DFT results

Cd<sub>4</sub>RbAs<sub>3</sub> in R-3m by r2SCAN meta-GGA -> density of states within about 0.4 eV of the Fermi energy 0.041 states/eV per atom
CSi<sub>2</sub> in Imma by DFT (PBEsol) -> cell volume per atom 12.1 Å^3/atom
Ni<sub>2</sub>CoSi<sub>6</sub> in I4/mmm by DFT (PBEsol) -> density of states within about 0.2 eV of the Fermi energy 0.160 states/eV per atom
hexagonal GaTe in P6<sub>3</sub>/mmc, atomically thin sheet, layer count 1 by PBE+D3 -> valence band maximum below the vacuum level 5.32 eV; vs experiment: GaTe (C2/m): ionisation energy = 4.95 eV
HfTa2O6 in P-3m1, (10-10) surface, 6.3 Å film by RPBE -> valence band maximum below the vacuum level 4.31 eV
rutile TiO<sub>2</sub> in P4<sub>2</sub>/mnm by r2SCAN meta-GGA (remark: doubtful: it includes the strain energy of another functional's geometry) -> E<sub>f</sub> -3.36 eV atom⁻¹; vs experiment: formation enthalpy = -943.9 kJ/mol (298 K, CODATA review of thermochemical data)
trigonal Cs3Sb2Br9 in P-3m1, Pb substituting for Sb, 1 in 4 by SevenNet-l3i5 (machine-learned potential) -> energy of substitution -0.23 eV
TiHfSr<sub>2</sub>O<sub>6</sub> in I4/m by DFT-LDA -> unit cell dimension a 5.547 Å, c-axis lattice parameter 7.986 Å, ρ 6.725 g/cm3, mean nearest-neighbor separation 2.078 Å, mean separation ⟨d⟩ between strontium and its 12 closest neighbors 2.798 Å
t-Te by PET-OMat-S+D3(BJ) (machine-learned potential) -> G<sub>VRH</sub> 12.05 GPa, E<sub>Hill</sub> 32.28 GPa, elastic modulus C<sub>11</sub> 44.42 GPa, elastic modulus C<sub>12</sub> 20.61 GPa, elastic modulus C<sub>13</sub> 37.97 GPa, elastic modulus C<sub>33</sub> 53.78 GPa; vs experiment: shear modulus = 16.7 GPa (A8), Young's modulus = 40 GPa (hexagonal), C11 = 34.4 GPa (trigonal, single crystal, 298 K), C12 = 8.6 GPa (trigonal, single crystal, constant electric field), C13 = 25 GPa (trigonal, adiabatic), C33 = 71 GPa (single crystal)
TaHf<sub>3</sub>S<sub>3</sub>Se<sub>5</sub> in Pm, atomically thin sheet, layer count 1 by DFT-LDA -> density of states within about 0.2 eV of the Fermi energy 0.297 states/eV per atom
Ge2NBr in Pmn21, sheet, 2 layers by DFT-LDA -> electron affinity χ 4.76 eV
Sr2TiMnO6 in Fm-3m by DFT (PBE) (remark: not the ground state) -> maximum atom-resolved spin moment 2.658 μB
LaCoAl4 in Pmma, (001) surface, 20.8 Å film by DFT (PBEsol) -> surface energy 1.25 J m⁻²
Rb2CrF6 in Fm-3m by revPBE -> magnetic moment 0.22 μB per atom
BP in Imm2, neutral B<sub>P</sub>, 32-atom supercell at -1.2% equibiaxial strain parallel to (110), P-rich growth conditions by DFT-LDA (remark: doubtful: it includes the strain energy of another functional's geometry) -> energy of formation 4.19 eV
Co<sub>3</sub>Fe in P2/m by SevenNet-0 (machine-learned potential) (remark: without LO-TO splitting) -> highest Γ-point phonon frequency 301 cm⁻¹
Sn<sub>2</sub>Ge<sub>2</sub>SSe<sub>3</sub> in Pm, atomically thin sheet, layer count 1 by PW91 (remark: doubtful) -> electron affinity χ 3.29 eV
AlZnGaO<sub>4</sub> in R3m, neutral V<sub>O</sub> (next to 1 Ga and 3 Zn), 28 atoms/cell by HSE06@PBE -> calculated maximum bandgap in the neighbourhood of the Fermi energy 2.556 eV, calculated energy gap between occupied and unoccupied states 2.556 eV
(110) GaAs surface, 4.0-Å-thick slab by r2SCAN meta-GGA -> valence band maximum below the vacuum level 5.51 eV; vs experiment: ionisation energy = 5.5 eV (zinc blende, single crystal, (110) face, cleaved in UHV)
(010) CuNaO<sub>2</sub> surface in C2/m, 4.2-Å-thick slab by WC -> electron affinity χ 4.58 eV
(11-20) WSi<sub>3</sub>C<sub>4</sub> surface in P3m1, 4.7-Å-thick slab by r2SCAN+SOC -> WF 4.81 eV
(110) AlAuLaMg surface in F-43m, 10.2-Å-thick slab by DFT (PBE) -> surface energy 0.80 J m⁻²
(110) SnSe<sub>2</sub> surface in I-42d, 8.9-Å-thick slab by HSE06@PBE -> electron affinity χ 4.63 eV; vs experiment: SnSe2 (P-3m1): electron affinity = 5.18 eV (n-type)
(11-20) FeNi surface in P-6m2, 6.2-Å-thick slab by DFT (PBEsol) -> mean nearest-neighbor separation 2.413 Å, film thickness t from the outermost nuclear positions 4.926 Å, min. internuclear distance 2.397 Å